Calculated properties

PBE+D3(BJ) gives cadmium dichloride (space group R-3m) (-1.5% [1-100] uniaxial strain) a theoretical band gap of 3.46 eV. In the lab, unstrained CdCl2 (R-3m) shows a band gap of 6.4 eV (single crystal, near-normal-incidence reflectance). PBE+D3(BJ) gives ZrMo2O8 (space group P-3m1) (+1.5% biaxial strain in the (0001) plane, other dimensions held) a theoretical band gap of 3.12 eV. GGA-PBE gives HfWCr<sub>2</sub>N<sub>4</sub> (space group P3m1) (under biaxial strain of -1% in the (0001) plane) (remark: doubtful) a theoretical band gap of 0.00 eV. HSE predicts that CsCl-type RbBr (space group Pm-3m) has a theoretical band gap of 5.09 eV. Experiment gives RbBr (Fm-3m) an optical gap of 6.6 eV (lowest absorption peak). PBEsol+D3(BJ)+SOC predicts that B<sub>4</sub>SbAs<sub>3</sub> (space group P-43m) has a theoretical band gap of 0.82 eV. HSE03 predicts that Pb2ZrSnO6 (space group I4mm) has a theoretical band gap of 3.50 eV. GGA-PBEsol predicts that Ni8CO (space group P4/mmm) (spins alternating (110) planes) has a theoretical band gap of 0.00 eV. GGA-PBE predicts that ZnMnMgN<sub>3</sub> (space group Cc) (under biaxial strain of -2.4% in the (100) plane) has a theoretical band gap of 0.00 eV. r²SCAN predicts that ZnMgGe<sub>2</sub>O<sub>6</sub> (space group Cm) has a theoretical band gap of 2.43 eV. GGA-PBE gives Mo<sub>3</sub>TaN<sub>4</sub> (space group P2/m) (+1.5% [001] uniaxial strain) a theoretical band gap of 0.00 eV. GGA-PBEsol predicts that an atomically thin sheet of BiSbSe<sub>2</sub>Te has a theoretical band gap of 0.83 eV. optB88-vdW gives Ti<sub>2</sub>ZrBa<sub>3</sub>O<sub>9</sub> (space group P4/mmm) a theoretical band gap of 1.78 eV.